{"formula": "Ti3WN6", "sg": "C2/m", "xc": "r²SCAN", "calculated electronic band gap [eV]": 1.41}
{"formula": "AlBO3", "sg": "P21/c", "xc": "r²SCAN", "calculated electronic band gap [eV]": 7.17}
{"formula": "NaHgAs", "sg": "Cmcm", "xc": "r2SCAN+rVV10", "calculated electronic band gap [eV]": 1.20}
{"formula": "orthorhombic Ta13Sn3", "sg": "Pmmm", "xc": "r²SCAN", "calculated electronic band gap [eV]": 0.00}
{"formula": "hexagonal Be2SiON2", "sg": "P6_3mc", "xc": "r²SCAN", "calculated electronic band gap [eV]": 2.79}
{"formula": "tetragonal silicon disulfide", "sg": "I-42d", "xc": "vdW-DF-cx", "calculated electronic band gap [eV]": 2.84}
{"formula": "CuAlTeSe", "sg": "Cc", "xc": "HSE06", "calculated electronic band gap [eV]": 2.17}
{"formula": "ThCr2Si2-type BaRu2As2", "sg": "I4/mmm", "xc": "r²SCAN", "calculated electronic band gap [eV]": 0.00, "lab value": "band gap 0 eV (metallic, no gap)"}
{"formula": "rhombohedral FeAl3C3", "sg": "R3m", "xc": "r²SCAN", "calculated electronic band gap [eV]": 0.37}
{"formula": "monoclinic C6ON4Se4", "sg": "Cm", "xc": "HSE06+D3", "calculated electronic band gap [eV]": 1.31}
{"formula": "monoclinic Mg3SeS2", "sg": "Cc", "xc": "HSE06", "calculated electronic band gap [eV]": 4.08}
{"formula": "K2NiF4-type dicalcium silicate", "sg": "I4/mmm", "xc": "DD-RSH-CAM", "calculated electronic band gap [eV]": 7.92}